Compound; Symmetry; Case; measured; Theory; Remark; Result
Sc2InAlN4; C2/m; uniaxially strained by +2.4% along [100]; -; GGA-PBEsol; -; theoretical E_gap 1.62 eV
sodium lanthanum oxide; R-3m; -; -; GGA-PBEsol; -; theoretical direct gap E_g,dir 4.355 eV
Y2ScAlO6; P-6m2; -; -; GGA-PBEsol; -; directionally averaged hole effective mass (harmonic mean) 1.406 m₀
KEuHfNbO6; F-43m; -; -; GGA-PBEsol; -; max. atomic spin moment m_s 6.726 μ_B
InGaAl2N4; Cm; +2% (001) biaxial strain; -; GGA-PBEsol; -; "longest Al bond length in the first coordination shell 1.987 angstrom; strain perpendicular to the (001) plane -1.609 %"
rock-salt CsF; Fm-3m; +2% biaxial strain in the (001) plane; unstrained CsF (Fm-3m): band gap 9.9 eV; HSE06@PBE; -; theoretical E_gap 7.35 eV
erniggliite (Tl2As2SnS6); -; -; -; GGA-PBE; -; formation energy per atom -0.31 eV atom⁻¹
In4GaP2Sb3; R3m; +1.6% uniaxial strain along [0001]; -; GGA-PBE; -; theoretical E_gap 0.00 eV
Sc2PbS4; Pnma; +2.4% biaxial strain in the (001) plane, other dimensions held; -; GGA-PBEsol; -; "⟨d_NN⟩ 2.629 angstrom; shortest bond length from S to its first coordination sphere 2.542 angstrom; longest S bond length in the first coordination shell 2.686 angstrom"
ScInN2; P4/mmm; under 6 GPa pressure; -; GGA-PBEsol; -; lowest optical-branch frequency at the BZ center (negative for an imaginary mode) 154.4 1/cm
NbWS2Se2; -; nanosheet, -0.75% equibiaxial in-plane strain; -; GGA-PBEsol; doubtful; E_vac − E_F 5.40 eV
FePtPdNi; Pmmm; +1% uniaxial strain along [001]; -; GGA-PBEsol; -; "density of electronic states g(E) within roughly 0.2 eV on either side of the Fermi level 0.821 states/eV per atom; mean Fermi velocity ⟨v_F⟩ 3.067 10⁵ m/s; spin polarization near E_F -57.59 %; max. atomic spin moment m_s 3.282 μ_B"
InAl5N5As; P3m1; -; -; rVV10; -; atomic volume 13.3 Å³/atom
Ti3W4; Fmmm; uniaxially strained by +1.6% along [001]; -; EAM (force field); -; "energy difference ΔE with respect to the unstrained lattice 3.364 meV/atom; uniaxial stress σ (positive in tension) 4.011 GPa"
Ag3Zn3CdSn; Pmm2; -1.6% (100) biaxial strain; -; GGA-PBEsol; doubtful: the k-mesh, or the interpolation on it, may be too coarse; density of electronic states g(E) within roughly 0.2 eV on either side of the Fermi level 0.313 states/eV per atom
hcp thallium metal; -; under biaxial strain of +1% in the (0001) plane, other dimensions fixed; -; r²SCAN; doubtful: the k-mesh, or the interpolation on it, may be too coarse; lowest optical-branch frequency at the BZ center (negative for an imaginary mode) 30.56 1/cm
HfTiN2; P-6m2; -; -; PET-MAD-S 1.6 (machine-learned potential); -; atomic volume 10.5 Å³/atom
InGaAsSb; R3m; -; -; PET-OMAD-S (machine-learned potential); -; atomic volume 28.4 Å³/atom
SnSi3; P-4m2; -; -; GGA-PBEsol; -; atomic volume 23.2 Å³/atom
NbHfO4; Cmmm; constrained to the NbTiO4 lattice; -; DFT-LDA; -; density of electronic states g(E) within roughly 0.2 eV on either side of the Fermi level 0.392 states/eV per atom
FeCoPdIr; Pmmm; -; -; revPBE; -; theoretical E_gap 0.00 eV
CdZn3Te4; P-43m; -; -; GGA-PBEsol; -; "volumetric mass density 5.765 g/cc; ⟨d_NN⟩ 2.660 angstrom; lattice parameter a 6.179 angstrom; mean Te-site bond distance (CN = 4) 2.677 angstrom"
SrZnVO4; I4mm; -; -; r²SCAN; doubtful: it includes the strain energy of another functional's geometry; formation energy per atom -2.29 eV atom⁻¹
ZnGa4; P4/nbm; -; -; AM05; -; density of electronic states g(E) within roughly 0.2 eV on either side of the Fermi level 0.351 states/eV per atom